Task: estimate the PET-OMat-S (machine-learned potential) result for TiVMnNi (P4mm, #99).
Answer: single-crystal elastic constant C44 55.56 GPa, ν_VRH 0.357, longitudinal sound velocity v_l (polycrystalline) 6.055 km/s, transverse acoustic velocity v_T in polycrystalline form 2.855 km/s and Debye temperature derived from elastic moduli 410.1 K

Task: estimate the PET-OMAD-S (machine-learned potential) result for Nb3Mo3PtAl (R3, #146).
Answer: single-crystal elastic constant C44 111.2 GPa

Experimentally, unstrained MoP (P-6m2) has a volume of 14.35 Å³/atom (diffraction).
Q: What does r²SCAN give for MoP (P-6m2, #187) (-2.4% isotropic strain within the (0001) plane)?
A: The volume per atom is 14 Å³/atom.

Task: estimate the GGA-PBE result for Cs3Cl2Br (P-3m1, #164).
Answer: volume per atom 39 Å³/atom

Task: estimate the PET-OMat-S (machine-learned potential) result for FeSb (Cmcm).
Answer: volume per atom 17 Å³/atom

Q: What does PET-MAD-S 1.6 (machine-learned potential) give for ordered In0.5Ga0.5Bi (R3m, #160) (+1.6% isotropic strain within the (0001) plane)?
A: The energy relative to the unstrained structure is 4.294 meV atom⁻¹ and the average in-plane stress (tensile positive) is 1.191 GPa.

Task: estimate the PBE+D3(BJ) result for ordered InSe0.75S0.25 (P3m1, #156) (remark: without LO-TO splitting).
Answer: ω_max(Γ) 261 cm-1

Q: What does SevenNet-0 (machine-learned potential) give for L10 FePt?
A: The lowest ω_opt(Γ) (< 0 if imaginary) is 98.22 cm-1.

Task: estimate the MACE-MPA-0 (machine-learned potential) result for CoNiGeSi (Pmc21, #26) (-3% uniaxial strain parallel to [100]).
Answer: volume per atom 13 Å³/atom

Q: What does GGA-PBE give for wurtzite CuI (P63mc, #186) (uniaxially strained by +1.6% along [0001], zero transverse strain)?
A: The lowest ω_opt(Γ) (< 0 if imaginary) is 41.73 cm-1.

Q: What does PBE+D3(BJ) give for a 2D sheet of Sb2Se2Te (biaxially strained in plane by -1.6%)?
A: The electron effective mass is 0.13 m_e.

Task: estimate the PET-MAD-S 1.6 (machine-learned potential) result for ordered Hg0.5Zn0.5Se (P63mc, #186).
Answer: polycrystalline shear modulus in the Voigt-Reuss-Hill approximation 19.40 GPa, VRH-averaged elastic modulus E 51.77 GPa, single-crystal elastic constant C11 74.95 GPa, single-crystal elastic constant C12 39.69 GPa, single-crystal elastic constant C13 35.99 GPa and single-crystal elastic constant C33 98.03 GPa

As measured, unstrained CdF2 (Fm-3m) has a band gap of 8.0 eV (approximate).
Task: estimate the WC result for cubic CdF2 (-3% uniaxial strain parallel to [110]).
Answer: calculated VBM–CBM gap 3.0 eV

Q: What does PET-MAD-S 1.6 (machine-learned potential) give for ordered Ge0.625Si0.375 (P3m1, #156) (remark: without LO-TO splitting)?
A: The ω_max(Γ) is 480 cm-1.

Q: What does GGA-PBEsol give for MgLaLuO4 (I4mm, #107)?
A: The volume per atom is 12 Å³/atom.

Measurements on unstrained TiO2 (anatase, I41/amd) find a hole mass of 0.8 m_e.
Task: estimate the r²SCAN result for TiO2 (P42/mnm, #136) (keeping the SnO2 lattice).
Answer: hole effective mass (harmonic mean over directions) 2.320 m_e

Task: estimate the SevenNet-l3i5+D3(BJ) (machine-learned potential) result for InGa2AsSb2 (I-4m2, #119) (-0.5% uniaxial strain parallel to [100]).
Answer: volume per atom 29 Å³/atom

Q: What does GGA-PBEsol give for PtRuGeSi (P4mm, #99)?
A: The electronic density of states near the Fermi level (within about 0.2 eV) is 0.598 states/eV per atom, the mean Fermi speed is 3.113 10⁵ m/s, the spin polarization around the Fermi energy is 16.62 % and the maximum local spin moment is 0.386 Bohr magnetons.

Q: What does PET-MAD-S 1.6 (machine-learned potential) give for ordered In0.5GaAl0.5Se3 (R3, #146) (-1% uniaxial strain parallel to [0001])?
A: The volume per atom is 22 Å³/atom.

Task: estimate the LDA result for CuSnO2 (P4mm) (remark: doubtful: it relaxed to a cell whose proportions differ from the given one's by over 8%).
Answer: ΔH_f -1.0 eV per atom

Q: What does r²SCAN give for AuAlO2 (P4/mmm, #123)?
A: The mean Fermi speed is 1.886 10⁵ m/s.

Task: estimate the GGA-PBEsol result for YScTa2O8 (P2).
Answer: ΔH_f -3.3 eV per atom

Q: What does PET-OMAD-S (machine-learned potential) give for Ca2CdH6 (I4/mmm, #139)?
A: The lowest ω_opt(Γ) (< 0 if imaginary) is -305.4 cm-1.

Task: estimate the GGA-PBEsol result for Ti2CrMoAl12 (P4/mmm, #123) (+1.5% uniaxial strain parallel to [100]).
Answer: calculated VBM–CBM gap 0.0 eV